Simulation summary

crystal  space group  case  theory  result  measured
RuCu2Al  P-3m1, trigonal  -  PET-MAD-S 1.6 (machine-learned potential)  shear modulus (Hill average) 62.29 GPa; Young's modulus (Hill average) 164.9 GPa; elastic constant C11 247.5 GPa; elastic constant C12 148.9 GPa; elastic constant C13 81.73 GPa; elastic constant C33 287.1 GPa  -
AlH3  R-3c  at 6 GPa  LDA  shear modulus (Hill average) 62.03 GPa; Young's modulus (Hill average) 143.4 GPa; elastic constant C11 140.8 GPa; elastic constant C12 14.42 GPa; elastic constant C13 39.14 GPa  -
HfMoN2  P-6m2  -  SevenNet-0 (machine-learned potential)  shear modulus (Hill average) 107.7 GPa; Young's modulus (Hill average) 298.1 GPa; elastic constant C11 562.5 GPa; elastic constant C12 294.9 GPa; elastic constant C13 335.3 GPa; elastic constant C33 875.0 GPa  -
Ta3VC2  P3m1, trigonal  -  PET-OMat-S (machine-learned potential)  shear modulus (Hill average) 104.7 GPa; Young's modulus (Hill average) 272.7 GPa; elastic constant C11 419.6 GPa; elastic constant C12 126.0 GPa; elastic constant C13 137.3 GPa; elastic constant C33 425.6 GPa  -
ZnSe  -  -2% biaxial strain parallel to (001)  PBEsol  shear modulus (Hill average) 28.43 GPa; Young's modulus (Hill average) 75.24 GPa; energy relative to the unstrained cell 5.113 meV/atom; mean in-plane stress, positive in tension -1.709 GPa; Poisson's ratio (Hill average) 0.323  unstrained ZnSe (F-43m): shear modulus 29.1 GPa; unstrained ZnSe (cubic, F-43m): Young's modulus 67.2 GPa; unstrained ZnSe (zinc blende, F-43m): Poisson's ratio 0.28
Li3Sb  Fm-3m, cubic  -1.5% axial strain in the [111] direction  PBEsol  shear modulus (Hill average) 28.79 GPa; Young's modulus (Hill average) 68.06 GPa; energy relative to the unstrained cell 1.191 meV/atom; uniaxial stress, positive in tension -1.551 GPa; Poisson's ratio (Hill average) 0.182  -
CoRuAl2  P4/mmm, tetragonal  1:1 superlattice  PET-OMat-S (machine-learned potential)  shear modulus (Hill average) 102.0 GPa; Young's modulus (Hill average) 257.6 GPa; Poisson's ratio (Hill average) 0.262; longitudinal speed of sound in a polycrystal 6.715 km/s; transverse speed of sound in a polycrystal 3.813 km/s; elastic Debye temperature 541.6 K  -
ordered Rb0.25K0.75Cl  Pm-3m, cubic  -  PBEsol  shear modulus (Hill average) 9.45 GPa; Young's modulus (Hill average) 24.13 GPa; highest zone-centre vibration of the computed cell 154.5 cm⁻¹; energy of mixing from KCl and RbCl in the Fm-3m structure 6.714 meV/atom; Poisson's ratio (Hill average) 0.277; longitudinal speed of sound in a polycrystal 3.687 km/s  Rb0.25K0.75Cl (alloy, rock salt, Fm-3m): shear modulus 8.75 GPa (300 K, Hill average from single-crystal constants, resonance), Poisson's ratio 0.284 (300 K, Hill average from single-crystal constants, resonance), longitudinal speed of sound 3.615 km/s (300 K, Hill average from single-crystal constants, resonance)